Calculated properties

the titanium germanide Ti2Ge (Fmmm) was studied in hybrid DFT (HSE06), where its volume equals 16.0 Å³/atom.

Au2ZnGeS4 (I-42m) was studied in r²SCAN+D3(BJ)-ATM, where its volume equals 20.9 Å³/atom.

Within rMS-RPBEl, Ba3AlO (Pm-3m) is found to have a volume of 33.6 Å³/atom.

Within DFT (r2SCAN), the radium lead selenide RaPbSe2 (R-3m) is found to have a volume of 34.6 Å³/atom.

AgGaCl3Br (P1) was studied in DFT (PBEsol), where its volume equals 29.5 Å³/atom.

Experiment gives NiSn (P63/mmc) a volume of 18.18 Å³/atom (diffraction). Within DFT (PBEsol), NiSn (P63/mmc) is found to have a volume of 16.8 Å³/atom.

Within DFT (r2SCAN), KTaAs2 (I-42d) is found to have a volume of 33.7 Å³/atom.

CuAu-ordered AlGaN2 (P-4m2) was studied in DFT-LDA, where its volume equals 10.7 Å³/atom.

Within r²SCAN-L, the titanium bismuth sulfide TiBiS2 (P-6m2) is found to have a volume of 22.0 Å³/atom.

Within DFT (PBEsol), La4PAsSb2 (P2/m) (-1% [001] uniaxial strain) is found to have a volume of 30.3 Å³/atom.

Within DFT (r2SCAN), the rubidium mercury indium fluoride RbHgInF6 (P312) is found to have a volume of 19.7 Å³/atom.

Within optB88-vdW, CdHg4Se2STe2 (Cm) is found to have a volume of 31.9 Å³/atom.

Within HSE12, Ti2CO (R3m) is found to have a volume of 9.8 Å³/atom.

Ir5Pt (P4/mmm) was studied in HSE12s, where its volume equals 14.1 Å³/atom.

intermetallic Mg3Pd2Cu (P4/mmm) was studied in DFT (PBEsol), where its volume equals 15.4 Å³/atom.

In the lab, ZrSi2 (Cmcm) shows a volume of 16.79 Å³/atom (diffraction). Within HISS+SOC, the zirconium silicide ZrSi2 (P2_1/m) is found to have a volume of 16.4 Å³/atom.

intermetallic TaAu3 (Pmmm) was studied in DFT (PBEsol), where its volume equals 17.0 Å³/atom.

Within mBEEF, Y2VAsO8 (I-4m2) is found to have a volume of 13.4 Å³/atom.

In experiments on WN (P-6m2), the volume is 10.23 Å³/atom (diffraction). Within hybrid DFT (HSE06), the tungsten nitride WN (P6_3mc) is found to have a volume of 10.0 Å³/atom.

Nb2GaC MAX phase (P6_3/mmc) (biaxially strained by -1.5% in the (0001) plane) was studied in HISS, where its volume equals 13.9 Å³/atom.

Within DFT (PBEsol), Zn5S2Se2Te (R3m) is found to have a volume of 22.1 Å³/atom.

When PbHfO3 (Pbam) is measured, the volume is 13.97 Å³/atom (diffraction). Within mBEEF, the lead hafnium oxide PbHfO3 (R-3) (remark: doubtful: it relaxed to a cell whose proportions differ from the given one's by over 8%) is found to have a volume of 18.0 Å³/atom.

Within DFT (PBEsol), intermetallic Sc2PdAl3 (R-3m) is found to have a volume of 17.2 Å³/atom.

Experimentally, Mn2B (I4/mcm) has a volume of 9.29 Å³/atom (diffraction). Within DFT (r2SCAN), Mn2B (I4/mcm) is found to have a volume of 8.6 Å³/atom.

CaSiTeO6 (P-6c2) was studied in DFT (PBEsol), where its volume equals 11.9 Å³/atom.

Within DFT (r2SCAN), the cesium tin fluoride CsSn2F5 (I4/mmm) is found to have a volume of 18.8 Å³/atom.

AgInSeTe (I2_12_12_1) was studied in r²SCAN0, where its volume equals 30.7 Å³/atom.

BeMgGe2As4 (I-42m) was studied in r²SCAN0, where its volume equals 21.7 Å³/atom.

Within BEEF-vdW, AuIn3As2Te2 (P-4m2) is found to have a volume of 32.8 Å³/atom.

Within DFT (PBEsol), Sc4P3N (Pm-3m) is found to have a volume of 16.5 Å³/atom.

Ru5Ge (P-3m1) was studied in DFT (r2SCAN), where its volume equals 13.9 Å³/atom.

B2NAs (P-4m2) was studied in hybrid DFT (HSE06), where its volume equals 9.4 Å³/atom.